Calculated properties

compound & space group & case & functional & remark & result & experiment \\
\hline
Sc4PdAg3 intermetallic & #123 & (110) surface, film thickness 11.8 Å & r2SCAN & - & avg. NN distance rNN 2.831 angstrom; film thickness t from the outermost nuclear positions 9.605 angstrom; shortest interatomic distance 2.664 angstrom & - \\
CaMn2NAs & #63 & neutral B_i, 30-atom supercell, elemental reference states & HSE06 & doubtful: it includes the strain energy of another functional's geometry & defect formation energy 3.6 eV & - \\
Mg2Zn4S3Se3 & #8 & neutral V_Se (next to 1 Mg and 3 Zn), calculated in a cell of 48 atoms & HSE06 & - & calculated largest Eg near the Fermi energy 2.686 eV; calculated ε(lowest unoccupied) − ε(highest occupied) 2.686 eV & - \\
B1 lithium fluoride & - & neutral V_F, calculated in a cell of 32 atoms & r2SCAN & - & calculated largest Eg near the Fermi energy 6.263 eV; calculated ε(lowest unoccupied) − ε(highest occupied) 1.925 eV & undoped LiF (NaCl structure, Fm-3m): band gap 13.6 eV \\
BaSrSnTe3 & C2 & - & PET-MAD-S 1.6 (machine-learned potential) & - & transverse wave speed cT in a polycrystalline solid 1.883 km/s; Debye temperature (elastic) 184.7 K & - \\
lead sulfide Pb4S3 & #12 & - & HSE06 & - & electronic DOS in a window of about ±0.4 eV centered on the Fermi energy 0.308 states/eV per atom & - \\
niobium tin sulfide NbSn3S8 & - & two-dimensional structure & HSE12 & - & calculated largest Eg near the Fermi energy 0.649 eV & - \\
Sc6SbSe5 & C2/m & Te substituting for Se (site 1 of 3), 1 in 20 & MACE-MPA-0 (machine-learned potential) & - & ΔE_sub 1.0 eV & - \\
CdSnAsSb & #24 & - & HSEsol & doubtful: the cell isn't fully relaxed & calculated ε(lowest unoccupied) − ε(highest occupied) 0.130 eV & - \\
Ti5P3 & P63/mcm & Ta substituting for Ti (5-fold site), 1 in 20 & r2SCAN & - & electronic DOS in a window of about ±0.4 eV centered on the Fermi energy 0.784 states/eV per atom & - \\
Sc4CTeS & #74 & - & PBEsol & - & electronic DOS in a window of about ±0.4 eV centered on the Fermi energy 0.615 states/eV per atom & - \\
osmium(IV) chloride (OsCl4) & #65 & neutral V_Cl (1-fold site), calculated in a cell of 30 atoms & rVV10 & - & M_tot per cell 0.948 Bohr magnetons; largest on-site spin moment 1.133 Bohr magnetons & - \\
tin nickel fluoride Sn2NiF6 & #147 & two-dimensional structure, 1 layer thick & r2SCAN & - & EA 4.0 eV & - \\
ruthenium rhodium iron phosphide RuRhFe2P4 & #6 & - & MACE-MPA-0 (machine-learned potential) & - & G_Hill 96.09 GPa; polycrystalline Young's modulus (Hill) 246.5 GPa; VRH Poisson's ratio 0.283; polycrystalline P-wave velocity 6.597 km/s; transverse wave speed cT in a polycrystalline solid 3.631 km/s; Debye temperature (elastic) 518.9 K & - \\
argentous fluoride (AgF) & #194 & (10-10) surface, film thickness 5.3 Å & r2SCAN+SOC & doubtful: this method may have relaxed the cell to another structure than the given one & ionization potential 5.5 eV & - \\
barium copper selenide BaCu2Se2 & #164 & (11-20) surface, film thickness 6.3 Å & HSE06 & - & calculated band gap 1.9 eV & bulk BaCu2Se2 (Pnma): band gap 1.63 eV (diffuse reflectance) \\
TaPd3 & P63/mmc & (0001) surface, 11.5 Å film & HSE03 & - & work function φ 4.7 eV & - \\
SrRh2Sn2 & P4/nmm & (100) surface, 6.8 Å film & optPBE-vdW & - & work function φ 3.9 eV & - \\
hafnium zirconium titanium selenide Hf2ZrTiSe8 & #10 & Y_Hf, 1 in every 6 substituted & rVV10 & - & ΔE_sub -0.4 eV & - \\
TaMn4Ru intermetallic & #216 & - & PBEsol & doubtful: the average over energy may be far from the value at the Fermi level itself, and can even change the other way & electronic DOS in a window of about ±0.4 eV centered on the Fermi energy 1.208 states/eV per atom & - \\
NiTa2O6 & P42/mnm & Cd substituting for Ni, 1 in 4 & r2SCAN & - & unit-cell edge length a 4.762 angstrom; c 9.184 angstrom; mean distance between the dopant and its 6 nearest neighbours 2.228 angstrom; relative change in volume per atom 2.578 % & - \\
cobalt molybdenum phosphide CoMoP2 & #194 & neutral V_Co, 32-atom supercell, elemental reference states & PBEsol & - & defect formation energy 1.3 eV & - \\
tantalum niobium vanadium carbide Ta3Nb2VC6 & #12 & - & HSE06 & - & electronic DOS in a window of about ±0.4 eV centered on the Fermi energy 0.325 states/eV per atom & - \\
MnCr2WO8 & Cmmm & - & HSE06 & - & magnetization M 0.8 μ_B/atom & - \\
V2Ru3Fe3 intermetallic & #160 & - & PBEsol & - & electronic DOS in a window of about ±0.4 eV centered on the Fermi energy 0.836 states/eV per atom; spin polarization near the Fermi level -7.92 %; largest on-site spin moment 2.909 Bohr magnetons & - \\
EuHg3 intermetallic & #194 & - & r2SCAN & not the ground state & bulk modulus B0 43 GPa & - \\
Au2Cu2Sn & P4/mbm & (100) surface, 6.9 Å film & r2SCAN & - & avg. NN distance rNN 2.550 angstrom; film thickness t from the outermost nuclear positions 5.841 angstrom; shortest interatomic distance 2.411 angstrom & - \\
LaLuAl2O6 & Imm2 & neutral Lu vacancy, 40-atom cell, from the pure elements & r2SCAN & - & defect formation energy 12.8 eV & - \\
BaCaRuAlO6 & #216 & - & HSE06 & not the ground state; doubtful: the cell and its end members may not have kept one structure & formation energy referenced to the Fm-3m phases of Ba2RuAlO6 and Ca2RuAlO6 22.27 meV atom⁻¹ & - \\
GaPtAg6 intermetallic & #123 & - & PBEsol & - & electronic DOS in a window of about ±0.4 eV centered on the Fermi energy 0.301 states/eV per atom; formation energy referenced to the Pm-3m phases of PtAg3 and GaAg3 -15.82 meV atom⁻¹ & - \\
cobalt distannide (CoSn2) & #140 & Ge_Co, 1 in every 8 substituted & vdW-DF2 & - & electronic DOS in a window of about ±0.4 eV centered on the Fermi energy 0.602 states/eV per atom & - \\
titanium selenide Ti3Se4 & #176 & I_Se (4-fold site), 1 in every 16 substituted & PBEsol & - & electronic DOS in a window of about ±0.4 eV centered on the Fermi energy 0.589 states/eV per atom & - \\